TiNbGe₂Si₂ (space group C2, #5), -2.4% [010] uniaxial strain by optB88-vdW => mean atomic volume 15.5 Å3/atom
Pt2S3 (space group R-3m), at 4.5 GPa by rev-vdW-DF2 => mean atomic volume 16.7 Å3/atom
As₆WO₁₂ (space group R3̄, #148) by r²SCAN => mean atomic volume 15.3 Å3/atom
Mg₃TeSe₂ (space group Immm, #71) by MS0 => mean atomic volume 22.4 Å3/atom
LaPd₂Al₂ (space group P4/nmm, #129) by optB88-vdW => mean atomic volume 19.9 Å3/atom
Nb₃Ru₄Cu (space group I4/mmm, #139) by GGA-PBEsol => mean atomic volume 14.7 Å3/atom
zinc-blende CoN by HSE => mean atomic volume 9.2 Å3/atom
Cs₂PbZn₂S₄ (space group C2/m, #12), (001) plane strained biaxially by -0.8% by GGA-PBEsol => mean atomic volume 26.5 Å3/atom
Mg₂CdHgTe₄ (space group I4̄, #82), (001) plane strained biaxially by +3% by GGA-PBEsol => mean atomic volume 34.4 Å3/atom
La₆C₂InSb (space group Fm3̄m, #225) by AM05 => mean atomic volume 27.3 Å3/atom
C₈H₁₉AlCl₂N₂ (space group P2₁, #4) by DFT-LDA => mean atomic volume 8.7 Å3/atom; vs measured: volume 9.81 Å³/atom (100 K, diffraction)
SrCuO2 (space group Cmcm) by r²SCAN => mean atomic volume 14.3 Å3/atom
Zr3MoC4 (space group R-3m) by BEEF-vdW => mean atomic volume 12.3 Å3/atom
NaZn₂AlSe₄ (space group I4̄2m, #121) by vdW-DF => mean atomic volume 26.4 Å3/atom
SnCd3Se4 (space group I4/mmm) by GGA-PBEsol => mean atomic volume 23.2 Å3/atom
FePtGa2 (space group P4/mmm) by r²SCAN (remark: doubtful: it relaxed to a cell whose proportions differ from the given one's by over 8%) => mean atomic volume 14.0 Å3/atom